[r2SCAN meta-GGA] Mg₄Hf₂Ti₂P₃N₅ (space group No. 1) (remark: doubtful: the cell and its end members may not have kept one structure): enthalpy of mixing ΔH_mix from the P1̄ end members Mg₂HfTiN₄ and Mg₂HfTiP₄ = 260.9 meV atom⁻¹
[HSE06 hybrid DFT] MoRu2Ni2 (space group I4mm), Pb substituting for Mo, 1 in 5: substitutional energy = 1.4 eV
[SCAN+rVV10] ordered MoS₁.₅Te₀.₅ (space group No. 10), Sᵢ×, supercell size: 24 atoms, reference: pure elements (remark: doubtful: it includes the strain energy of another functional's geometry): ΔEf = 1.3 eV
[PET-OMat-S+D3(BJ) (machine-learned potential)] Ga₆TeSe₂S₃ (space group No. 156): shear modulus (VRH average) = 18.91 GPa, isotropic Young's modulus in the Voigt–Reuss–Hill (VRH) scheme = 47.26 GPa, elastic modulus C11 = 93.31 GPa, elastic modulus C12 = 22.69 GPa, elastic modulus C13 = 11.13 GPa, elastic modulus C33 = 37.39 GPa
[DFT (PBEsol)] LaSeF (space group P63/mmc), (11-20) surface, 8.4 Å film: calculated direct gap Eg,dir = 1.977 eV [measured: bulk LaSeF (P63/mmc): band gap 2.81 eV (powder, diffuse reflectance)]
[HSE12s] Y-Ni-Sn compound YNi₄Sn₆ (space group No. 121): calculated Eg = 0.0 eV
[HSEsol] Ir-Pt compound Ir₂Pt, film, in (010) orientation,, approximately 12 Å thick: calculated Eg = 0.0 eV
[HSE06 hybrid DFT] hafnium vanadium aluminum carbide (Hf₃VAl₂C₂) (space group No. 156), v_V×, supercell size: 32 atoms, reference: pure elements (remark: doubtful: it includes the strain energy of another functional's geometry): ΔEf = 3.8 eV
[r2SCAN+SOC] Sc-Zn-Al compound Sc₂ZnAl₃ (space group No. 166), Lu_Sc, site fraction 1/8 (remark: doubtful: it includes the strain energy of another functional's geometry): substitutional energy = 0.1 eV
[HSE06 hybrid DFT] ordered Mg₂IrGe₀.₅Si₀.₅ (space group No. 187), (112̄0) slab, 4.2 Å thick: calculated Eg = 0.0 eV
[DFT (PBEsol)] ordered Sn₀.₂Ge₀.₂Si₀.₆ (space group No. 12): DOS within ~0.4 eV of EF = 0.091 states/eV per atom
[DFT (PBEsol)] D019 La₃Al, (0001) slab, 5.4 Å thick: DOS within ~0.2 eV of EF = 1.276 states/eV per atom
[DFT (PBEsol)] ordered Hg₀.₅Zn₀.₅Te (space group No. 31), (100) slab, 8.9 Å thick: calculated Eg = 1.1 eV
[HSE06 hybrid DFT] francium sodium iodide (Fr₂Na₃I₅) (space group No. 12), (010) slab, 9.9 Å thick (remark: doubtful: it includes the strain energy of another functional's geometry): surface energy σ = 0.1 J/m²
[AM05] NbVSb4 (space group Cm), W substituting for Nb, 1 in 6 (remark: doubtful: it includes the strain energy of another functional's geometry): substitutional energy = 1.4 eV
[PBEsol+D3(BJ)] tellurium dioxide (space group No. 43), (010) slab, 10.6 Å thick: electron affinity = 2.1 eV